{"formula": "cubic K3Bi", "xc": "r²SCAN", "volume per atom [Å^3/atom]": 39.9, "expt.": "K3Bi (P63/mmc): volume = 45.17 Å³/atom (diffraction)"}